DFT (r2SCAN) predicts that La₃ZrP₅ [P6₃/mcm] has a V/N of 22 Å3/atom.

DFT (r2SCAN) predicts that La2CuRhO6 [R-3] has a G-modulus of 60.8 GPa, a Young's modulus E of 164 GPa, a Poisson ratio of 0.35, a ρ of 7.41 g/cc, a modulus of hydrostatic compression of 175 GPa and a universal anisotropy index A^U of 0.22.

r2SCAN+rVV10 gives C₁₉H₁₁NO₃ [P1̄] a number of electrons in occupied 2p states per C atom of 2.7, a VBM-referenced center of mass of the occupied C 2p partial DOS of -5.16 eV, a number of electrons in occupied 1s states per H atom of 0.7, a VBM-referenced center of mass of the occupied H 1s partial DOS of -6.05 eV, a number of electrons in occupied 2p states per O atom of 4.6 and a VBM-referenced center of mass of the occupied O 2p partial DOS of -4.20 eV.

r2SCAN+rVV10 gives C8H22Br2Si3 [C2/c] a C44 of 5.4 GPa, a C55 of 4.3 GPa, a C66 of 4.3 GPa, a C15 of 3.2 GPa, a C25 of 0.4 GPa and a C35 of -2.8 GPa.

r2SCAN with spin–orbit coupling gives 3R-ZnIn₂S₄ a bandgap (r2SCAN, SOC included) of 0.57 eV. Measurements on it find a band gap of 2.86 eV (single crystal, optical absorption at room temperature).

DFT (r2SCAN) predicts that Y₃NiZn₂Al₃ [P6̄2m] (remark: metallic, and in good metals electrons carry most of the heat) has an electronic heat conductivity λ_e at room temperature by the Wiedemann–Franz–Lorenz law of 15 W m⁻¹ K⁻¹, a bulk modulus divided by modulus of rigidity of 1.65, a longitudinal sound velocity of 5.49 km/s, a speed of sound (transverse waves) of 3.18 km/s, a Debye sound velocity v_D of 3.52 km/s, a Θ_D of 390 K and a minimum lattice thermal conductivity κ_min of 0.91 W m⁻¹ K⁻¹.

DFT (r2SCAN) gives Y₂Ni₄Ga₃Al [P4̄m2] a (ρλ)_max (worst transport axis) of 18.5 ×10⁻¹⁶ Ω m².

DFT (r2SCAN) gives Ho₅Au₂Sb [I4/mcm] a (ρλ)_max (worst transport axis) of 30.8 ×10⁻¹⁶ Ω m².

DFT (r2SCAN) predicts that Y₂AgS [Cmcm] has a color coordinate L* of 78, a CIE 1976 a* coordinate of 2, a colour coordinate b* of 26 and a CIELAB chroma of 26.

DFT (r2SCAN) gives BaRhAl₉ [P6₃/mmc] a mean atoms-in-molecules (AIM) basin volume for Ba of 25.8 Å^3, a mean atoms-in-molecules (AIM) basin volume for Rh of 36.9 Å^3 and a mean atoms-in-molecules (AIM) basin volume for Al of 16.1 Å^3.

DFT (r2SCAN) predicts that Sc₂NbRh₅B₂ [P4/mbm] has an average interband ε₂ between 800 and 2500 nm of 27.

DFT (r2SCAN) predicts that Pt2ZnSi2 [C2/m] has a calculated band gap including spin-orbit coupling of 0.00 eV.

DFT (r2SCAN) predicts that HfIrGa [Pnma] has a number of electrons in occupied 4p states per Ga atom of 2.4 and an E_F-referenced center of mass of the occupied Ga 4p partial DOS of -3.81 eV.

DFT (r2SCAN) gives ZrTi3Ru4 [Pmmm] an interband part of Im ε(ω) at a photon energy of 0.5 eV of 19, an interband part of Im ε(ω) at a photon energy of 0.75 eV of 21, an interband part of Im ε(ω) at a photon energy of 1 eV of 20, an interband part of Im ε(ω) at a photon energy of 1.25 eV of 20, an interband part of Im ε(ω) at a photon energy of 1.5 eV of 21 and an interband part of Im ε(ω) at a photon energy of 2 eV of 34.

DFT (r2SCAN) predicts that K₃PuO₄(OH)₂·2H₂O [P2₁/c] has an electron density-of-states effective mass of 9.1 m_0, a conduction band effective density of states N_c at room temperature of 6.9e+20 per cm³, an energy separation to the next conduction band of the same spin of 0.00 eV, a separation between the spin-up and spin-down conduction band minima of 0.07 eV, an effective mass of a hole (m*_h) of 4.3 m_0 and a density of states effective mass of holes of 2.6 m_0.

hybrid DFT (HSE06) predicts that EuInCl₃ [Cmcm] has a calculated E_g^dir of 2.32 eV.

DFT (r2SCAN) predicts that NiPt₂Ag [R3m] has an interband part of Im ε(ω) at a photon energy of 0.5 eV of 60, an interband part of Im ε(ω) at a photon energy of 0.75 eV of 41, an interband part of Im ε(ω) at a photon energy of 1 eV of 28, an interband part of Im ε(ω) at a photon energy of 1.25 eV of 26, an interband part of Im ε(ω) at a photon energy of 1.5 eV of 21 and an interband part of Im ε(ω) at a photon energy of 2 eV of 16.

DFT (r2SCAN) gives Y₃Mg₃Pt₂Ag [P6̄2m] a mean atoms-in-molecules (AIM) basin volume for Y of 16.8 Å^3, a mean atoms-in-molecules (AIM) basin volume for Mg of 8.0 Å^3, a mean atoms-in-molecules (AIM) basin volume for Pt of 39.6 Å^3 and a mean atoms-in-molecules (AIM) basin volume for Ag of 42.6 Å^3.

DFT (r2SCAN) predicts that La₅Au₃ [C2/m] has a shortest La–Au bond length of 2.97 Å.

r2SCAN+rVV10 gives CrSb2Se4 [C2/m] a DOS at E_F of 0.19 per eV per atom.

DFT (r2SCAN) gives Ni₈RhS₈ [Fm3̄m] a mean atoms-in-molecules (AIM) basin volume for Ni of 11.0 Å^3, a mean atoms-in-molecules (AIM) basin volume for Rh of 15.1 Å^3 and a mean atoms-in-molecules (AIM) basin volume for S of 18.3 Å^3.

DFT (r2SCAN) predicts that Hf3Cu2Zn9 [Immm] has a DOS at E_F of 0.41 per eV per atom.

DFT (r2SCAN) gives Ca2ScPd5Zn2 [P4/mbm] a number of electrons in occupied 3d states per Sc atom of 1.7, an E_F-referenced center of mass of the occupied Sc 3d partial DOS of -2.14 eV, a number of electrons in occupied 4d states per Pd atom of 9.5, an E_F-referenced center of mass of the occupied Pd 4d partial DOS of -3.08 eV, a number of electrons in occupied 3d states per Zn atom of 10 and an E_F-referenced center of mass of the occupied Zn 3d partial DOS of -7.51 eV.

DFT (r2SCAN) gives BaSr₂Ca₆ [P4₂/mnm] a magnitude of the Sr quadrupole coupling constant of 6.98 MHz and a highest NQR transition frequency for Sr of 1.16 MHz.